First-principles data

| Compound | Symmetry | Case | Theory | Remark | Result | experiment |
|---|---|---|---|---|---|---|
| AgPAsI | Pmm2 | - | PBEsol | - | a 3.445 Å; b-axis length 4.375 Å; unit-cell edge length c 6.098 Å; calculated density 6.156 g/cc; mean NN distance 2.556 Å; minimum atomic pair distance r_min 2.292 Å | - |
| (112̄0)-oriented InAl₂AsSb₂ surface | P3m1, No. 156 | film thickness 8.7 Å | PBE | - | mean NN distance 2.624 Å; height difference between the highest and lowest nuclei in the film 7.784 Å; minimum atomic pair distance r_min 2.481 Å | - |
| (100)-oriented Zn₃SSe₂ surface | Cmc2₁, No. 36 | film thickness 5.9 Å | HSE06@PBE | - | computed smallest direct gap 3.557 eV | - |
| Mg₂ZnO₃ | C2/m, No. 12 | - | PET-OMAD-S (machine-learned potential) | - | volume per atom 9.5 Å³ per atom | - |
| (110)-oriented ZnTe surface | - | film thickness 8.7 Å | HSE06@PBE | - | ionization energy 5.73 eV | ionisation energy = 5.76 eV ((110) face) |
| (110)-oriented chalcopyrite CuAlS₂ surface | - | film thickness 9.4 Å | HSE06 | - | ionization energy 6.44 eV | - |
| marcasite-type OsP2 | Pnnm | (010) surface, 11.8 Å film | LDA | - | ionization energy 5.58 eV | - |
| Sn3Ge5 | Cm | - | r²SCAN | - | computed E_gap 0.00 eV | - |
| Sc2Ge2Te5 | P-3m1 | I substituting for Te (next to 3 Sc), 1 in 20 | PET-OMat-S (machine-learned potential) | doubtful: it includes the strain energy of another functional's geometry | energy of substitution -0.26 eV | - |
| monoclinic InSe | C2/m | sheet, 2 layers | PBE+D3(BJ) | - | harmonic average of the effective mass of holes over crystal directions 4.747 mₑ | - |
| Pb4TeSe3 | Pm-3m | - | PBEsol | - | maximum zone-centre phonon frequency ω_max of the modelled cell 105.0 cm-1; enthalpy of mixing ΔH_mix from the Fm3̄m end members PbSe and PbTe 26.55 meV per atom | - |
| TaNb3V2N6 | P3m1 | - | MACE-MPA-0 (machine-learned potential) | - | modulus of rigidity (Hill average) 131.4 GPa; Hill Young's modulus EH 348.1 GPa; second-order elastic constant C11 554.0 GPa; second-order elastic constant C12 222.2 GPa; second-order elastic constant C13 193.2 GPa; second-order elastic constant C33 653.1 GPa | - |